Computed values

crystal & experimental value & method & remark & highest zone-center phonon [cm-1] \\
\hline
rhombohedral potassium hexafluoroarsenate & highest zone-centre phonon = 703 cm⁻¹ (powder, infrared absorption) & r2SCAN meta-GGA & without LO-TO splitting & 685 \\